Simulation summary

At the DFT (PBEsol) level, LuY in R-3m shows a mean atomic volume of 28.9 Å³ per atom.

According to PET-OMAD-S (machine-learned potential), rhombohedral ordered Ge0.5Si2.5N4 in R-3m, No. 166 (at a pressure of 3 GPa) has a mean atomic volume of 8.5 Å³ per atom.

At the MACE-MPA-0 (machine-learned potential) level, monoclinic AlGaO3 in Cm, No. 8 shows a mean atomic volume of 10.3 Å³ per atom.

According to PET-OMat-S (machine-learned potential), beta-molybdenum disilicide has a mean atomic volume of 13.5 Å³ per atom. In experiments on MoSi2 (I4/mmm), the volume is 13.42 Å³/atom (diffraction).

According to SevenNet-l3i5 (machine-learned potential), MgO4Ti2 spinel in Fd-3m, No. 227 has a mean atomic volume of 11.1 Å³ per atom.

According to MACE-MPA-0 (machine-learned potential), monoclinic MgN2PbZn in P2/c, No. 13 has a mean atomic volume of 14.8 Å³ per atom.

According to PET-OMAD-S (machine-learned potential), monoclinic GeHfO8Si2 in Pm, No. 6 has a mean atomic volume of 9.3 Å³ per atom.

According to PET-MAD-S 1.6 (machine-learned potential), orthorhombic ordered Mo0.25W0.75 in Ama2, No. 40 has a mean atomic volume of 16.1 Å³ per atom.

At the PET-MAD-S 1.6+D3(BJ) (machine-learned potential) level, NaCl-type lithium hydride (-2% [111] uniaxial strain) shows a mean atomic volume of 7.5 Å³ per atom. Experiment gives unstrained LiH (Fm-3m) a volume of 8.16 Å³/atom (diffraction).

According to EAM (force field), orthorhombic Fe2NiPt in Pmmm, No. 47 ((010) biaxial strain, ε = +3%) has a mean atomic volume of 11.7 Å³ per atom.

At the GFN1-xTB (tight binding) level, PtNi3Si4 in Pm (+0.75% biaxial strain in the (001) plane) (remark: doubtful: it relaxed to a cell whose proportions differ from the given one's by over 8%) shows a mean atomic volume of 14.6 Å³ per atom.

At the DFT (PBE) level, sudburyite (PdSb) in P63/mmc shows a mean atomic volume of 21.1 Å³ per atom. Experimentally, it has a volume of 20.10 Å³/atom (diffraction).

According to DFT (PBEsol), CsCl-type ruthenium aluminide ((111) biaxial strain, ε = -1%) has a mean atomic volume of 13.0 Å³ per atom. In experiments on unstrained RuAl (Pm-3m), the volume is 13.39 Å³/atom (diffraction).

According to DFT (PBE), hcp ruthenium ((10-10) biaxial strain, ε = +3%) has a mean atomic volume of 14.3 Å³ per atom. As measured, unstrained Ru (P63/mmc) has a volume of 13.57 Å³/atom (diffraction).

According to PET-OMAD-S (machine-learned potential), trigonal AsGa3P2 in P3m1, No. 156 has a mean atomic volume of 20.9 Å³ per atom.

At the PBEsol+D3 level, hexagonal ordered GaTe0.5Se0.5 in P-6m2, No. 187 (at a pressure of 2 GPa) shows a mean atomic volume of 25.7 Å³ per atom.

According to PW91, L12 FePt3 in Pm-3m, No. 221 (remark: not the ground state) has a mean atomic volume of 15.0 Å³ per atom. As measured, FePt3 (Pm-3m) has a volume of 14.42 Å³/atom (diffraction).

At the DFT (PBE) level, zinc-blende gallium antimonide in F-43m, No. 216 (+3% [110] uniaxial strain) shows a mean atomic volume of 30.5 Å³ per atom.

According to DFT (PBE), bcc niobium has a mean atomic volume of 18.2 Å³ per atom. When it is measured, the volume is 17.98 Å³/atom (diffraction).

At the DFT (PBEsol) level, monoclinic CdO6Si2Sn in C2/c, No. 15 ((001) biaxial strain, ε = -1.2%) shows a mean atomic volume of 12.6 Å³ per atom.

According to r2SCAN meta-GGA, Sc4AlN5 in Immm has a mean atomic volume of 10.8 Å³ per atom.

According to DFT (PBEsol), tetragonal Co2FeNi in P4/mmm, No. 123 has a mean atomic volume of 10.6 Å³ per atom.

According to PET-OMat-S (machine-learned potential), rhombohedral C3Tl4 in R-3m, No. 166 has a mean atomic volume of 19.9 Å³ per atom.

At the WC level, trigonal Bi2LuO6Y in P3m1, No. 156 shows a mean atomic volume of 14.2 Å³ per atom.

According to MS2, CuBiH4 in R-3m has a mean atomic volume of 10.1 Å³ per atom.

According to DFT (PBE), orthorhombic MoO5W in Amm2, No. 38 ((100) biaxial strain, ε = -0.5%) has a mean atomic volume of 13.3 Å³ per atom.

According to PET-MAD-S 1.6 (machine-learned potential), YAlN2 in R-3m (at 12 GPa) has a mean atomic volume of 10.7 Å³ per atom.

According to DFT (PBE), orthorhombic BaSi (barium monosilicide) in Cmcm, No. 63 has a mean atomic volume of 31.8 Å³ per atom. As measured, it has a volume of 30.97 Å³/atom (diffraction).

According to r2SCAN meta-GGA, cubic OsO3 (osmium trioxide) in Pm-3m, No. 221 (remark: doubtful: two programs disagree under PBEsol) has a mean atomic volume of 13.2 Å³ per atom.

According to DFT-LDA, monoclinic MoNbS4 in P2/m, No. 10 (at a pressure of 1 GPa) has a mean atomic volume of 16.7 Å³ per atom.

According to PET-MAD-S 1.6 (machine-learned potential), tetragonal ordered Ge2.5Si0.5N4 in I-4, No. 82 ((001) biaxial strain, ε = -1.2%) has a mean atomic volume of 10.8 Å³ per atom.

At the MACE-MPA-0 (machine-learned potential) level, monoclinic PtSi4Ti3 in Pm, No. 6 shows a mean atomic volume of 14.6 Å³ per atom.